{"compound": "trigonal Te", "method": "r2SCAN+rVV10", "r2SCAN Boltzmann-transport lattice thermal conductivity κl along the best-conducting direction at 300 K [W/(m K)]": 2.50}
{"compound": "ScCuIn", "space_group": "P63/mmc", "method": "r2SCAN meta-GGA", "calculated density [g/cm^3]": 6.61, "decomposition energy ΔEd (compound minus competing phases) [meV atom⁻¹]": 46, "density of states at the Fermi energy [per eV per atom]": 0.64}
{"compound": "SnHgCa", "space_group": "P63mc", "method": "r2SCAN+rVV10", "formation energy [eV atom⁻¹]": -0.6}
{"compound": "Na5SbO5", "space_group": "C2/m", "method": "r2SCAN meta-GGA", "net magnetic moment μ [Bohr magnetons per atom]": 0.0}
{"compound": "AlBeNa3Si2O8 (011) surface", "space_group": "P21212", "method": "r2SCAN meta-GGA", "surface formation energy [J m⁻²]": 1.1}
{"compound": "Al2TbGe2", "space_group": "P-3m1", "method": "r2SCAN+rVV10, from the Fermi surface", "average plasma frequency ωp [eV]": 4.88}
{"compound": "CaNb2O6", "space_group": "Pbcn", "method": "HSE06 hybrid DFT", "calculated energy gap [eV]": 5.3}
{"compound": "MgCaLiSiN3", "space_group": "C2/m", "method": "r2SCAN meta-GGA", "κL along a at 300 K (BTE, r2SCAN) [W/(m K)]": 6.08, "b-axis lattice thermal conductivity at 300 K from the Boltzmann transport equation with r2SCAN [W/(m K)]": 4.56, "lattice contribution to the c-axis thermal conductivity at 300 K from Boltzmann transport theory at the r2SCAN level [W/(m K)]": 5.80, "phonon mean free path at 50% cumulative lattice thermal conductivity at 300 K (BTE, r2SCAN) [nm]": 13.2, "Tr(κL)/3 of the isotopically pure material at 300 K (BTE, r2SCAN functional) [W/(m K)]": 5.56, "τ_4ph⁻¹/τ_tot⁻¹ for heat-carrying modes (r2SCAN-BTE, T = 300 K) [%]": 12.0}
{"compound": "Cu7Pt", "space_group": "Fm-3m", "method": "r2SCAN meta-GGA", "volume [Å³/atom]": 12}
{"compound": "Y2ZrPd3Al3", "space_group": "Amm2", "method": "r2SCAN meta-GGA", "net magnetic moment μ [Bohr magnetons per atom]": 0.0}
{"compound": "ZnAg2SiS4", "space_group": "Pc", "experiment": "optical gap 3.28 eV (at an unstated temperature, by diffuse reflectance spectroscopy)", "method": "HSE06 hybrid DFT", "calculated energy gap [eV]": 2.9}
{"compound": "Au2CuAsTe4", "space_group": "I-42m", "method": "r2SCAN+rVV10", "formation energy [eV atom⁻¹]": 0.1}